Simulation summary

crystal; space group; case; method; remark; result; expt.
C2 Nb1 Ta2; R-3m; -; LDA; -; formation energy per atom -0.68 eV/atom; -
Cu2 Ga2 Hf1 Ir2 Ti1; P-4m2; -; PBEsol; without LO-TO splitting; highest Γ-point phonon frequency 268 cm⁻¹; -
Cs3 F4 Fr3 H2; C2/m; -; r2SCAN; -; "a 22.82 angstrom; unit-cell parameter b 4.369 angstrom; c-axis lattice parameter 7.563 angstrom; volumetric mass density 5.347 g/cc; nearest-neighbor distance averaged over all atoms 3.067 angstrom; lattice parameter β (conventional cell) 109.3 °"; -
As4 Ga2 Mg1 Sn1; I-42m; -; r2SCAN; -; "softest optical mode frequency at q = 0 (negative if unstable) 72.23 cm⁻¹; average κ_L at 300 K 16.25 W/m·K; lattice thermal conductivity κ_L along c at 300 K 16.41 W/m·K; isotropic average of the lattice thermal conductivity tensor at 300 K in the absence of isotopic disorder 16.58 W/m·K"; -
Cl2 Mn1 O2 Sr2; I4/mmm; ε = +1.6% along [001], all other strain components zero; PBEsol; -; magnetization M 0.60 μ_B/atom; -
Al2 La1 Zn2; I4/mmm; -; WC; -; volume 19.3 Å^3/atom; volume 20.29 Å³/atom (diffraction)
FeSi-type ReSi; -; -; LDA; -; DOS near E_F (about ±0.2 eV) 0.637 states/eV per atom; -
ordered Mg0.5Zn0.5Se; R3m; -; PBEsol; -; formation energy per atom -0.92 eV/atom; -
Rh2 Ta1; Cmcm; -; r2SCAN; -; formation energy per atom -0.50 eV/atom; -
SrCa3S4; P4/mmm; -; LDA; -; computed lowest direct bandgap 2.054 eV; -
ordered SnS0.4Te0.6; Cm; -1% (001) biaxial strain; SevenNet-0 (machine-learned potential); "doubtful: it relaxed to a cell whose proportions differ from the given one's by over 8%; without LO-TO splitting"; highest Γ-point phonon frequency 173 cm⁻¹; -
ordered Ga0.5Al0.5Se; P-6m2; -; PET-OMAD-S+D3(BJ) (machine-learned potential); -; "modulus of rigidity (Hill average) 22.93 GPa; isotropic Young's modulus in the Voigt–Reuss–Hill (VRH) scheme 57.45 GPa; elastic tensor component C11 95.09 GPa; elastic tensor component C12 29.46 GPa; elastic tensor component C13 14.65 GPa; elastic tensor component C33 56.70 GPa"; -